First-principles data

Si₂ON₂ (disilicon dinitride oxide) [R3, rhombohedral] / r²SCAN / volume per atom: 16.5 Å3/atom; vs measured: Si2ON2 (Cmc21): volume = 11.82 Å³/atom (diffraction)
Bi (bismuth) [Pbcm, orthorhombic] / r2SCAN+rVV10 / enthalpy of formation: 0.10 eV atom⁻¹
Cr₂RbF₇ [Pmc2₁, orthorhombic] / r2SCAN+U / net spin moment: 0.00 Bohr magnetons per atom
Ba2Hg2O3I2 [P-1] / DFT-LDA / volume per atom: 25.3 Å3/atom
Rb2MnBr5 [P4/mmm] / r²SCAN / net spin moment: 0.00 Bohr magnetons per atom
SnZnBaAs₂ [P3̄m1, trigonal] / r²SCAN / net spin moment: 0.00 Bohr magnetons per atom
Ga₂Mg₂S₅ [P3̄m1, trigonal] / vdW-DF3-opt2 / ρ: 3.20 g/cm3 / ΔE vs. competing phases: 5 meV atom⁻¹
Cs2AgEuCl6 [Fm-3m] / r²SCAN / enthalpy of formation: -2.03 eV atom⁻¹